DFT results

HfSnPtSe6 [P3m1] (-1% uniaxial strain along [1-100]) was studied in HSEsol (remark: doubtful: the step to a band edge, which was taken from another method's bands, may not hold here), where its calculated minimum direct band gap equals 1.411 eV.
Mo₃Fe₃SnGe [Pm, #6] was studied in PBE, where its density of states within about 0.2 eV of the Fermi energy equals 0.654 states/eV per atom, its spin polarisation of the electronic states near the Fermi level equals -8.48 % and its largest single-site spin moment (m_max) equals 2.239 μB.
Au₃Cu₅O₄ [C2, #5] was studied in PBEsol (remark: doubtful), where its enthalpy of formation equals -0.2 eV/atom.
InGa2AlO6 [Cm] (-0.8% biaxial strain in the (001) plane) was studied in MACE-MPA-0 (machine-learned potential), where its volume per atom equals 11 Å³/atom.
Sn₃V₂S₂Se₈ [P3m1, #156] was studied in optB88-vdW (remark: doubtful: it includes the strain energy of another functional's geometry), where its enthalpy of formation equals -0.5 eV/atom.
hexagonal close-packed Y was studied in PBEsol, where its density of states within about 0.2 eV of the Fermi energy equals 1.943 states/eV per atom and its Fermi velocity averaged over the Fermi surface equals 2.783 10⁵ m/s.
Within PBEsol, In₂GaSb₂As [Imm2, #44] is found to have a calculated density of 5.617 g/cm^3, an average nearest-neighbor distance ⟨d_NN⟩ of 2.667 angstrom, a unit-cell edge length a of 4.413 angstrom, a cell length b of 4.437 angstrom, a lattice constant c of 18.66 angstrom and a mean distance between the arsenic site and the 4 closest atoms of 2.611 angstrom.
Cu₄In₃Sn [Pmm2, #25] (+2% uniaxial strain along [100], other dimensions held) was studied in PBEsol, where its calculated band gap equals 0.0 eV.
Mg₄GeSiO₈ [P3m1, #156] was studied in PET-OMat-S (machine-learned potential), where its volume per atom equals 11 Å³/atom.
K₂LiScCl₆ [Fm-3m, #225] was studied in LDA, where its enthalpy of formation equals -2.2 eV/atom.
Within rev-vdW-DF2, Ti₃S₂Se₄ [P-3m1, #164] (remark: doubtful: it includes the strain energy of another functional's geometry) is found to have an enthalpy of formation of -1.3 eV/atom.
Within SevenNet-0 (machine-learned potential), MgZn₂O₃ [P3m1, #156] is found to have an enthalpy of formation of -1.9 eV/atom.
Within r2SCAN, NiZn₂Ta₂O₈ [C2/c, #15] is found to have a magnetization M of 0.2 Bohr magnetons per atom.
KNiO2 [I-42d] was studied in PET-OMat-S (machine-learned potential), where its G_H equals 16.57 GPa, its VRH Young's modulus equals 45.06 GPa, its C11 equals 110.5 GPa, its C12 equals 40.82 GPa, its C13 equals 43.95 GPa and its C33 equals 49.32 GPa.
Within PBEsol, BaSrZr₂O₆ [Fm-3m, #225] (at 16 GPa) is found to have a unit-cell edge length a of 8.094 angstrom, a calculated density of 6.305 g/cm^3, an average nearest-neighbor distance ⟨d_NN⟩ of 2.191 angstrom, a shortest center-to-vertex distance in the Sr coordination polyhedron of 2.862 angstrom, a maximum first-shell bond length around strontium of 2.862 angstrom and a relative change in volume ΔV/V_0 of -7.831 %.
When unstrained SiC (P63mc) is measured, the volume is 10.34 Å³/atom (diffraction). wurtzite SiC (-1.2% biaxial strain in the (10-10) plane) was studied in GFN1-xTB (tight binding), where its volume per atom equals 11 Å³/atom.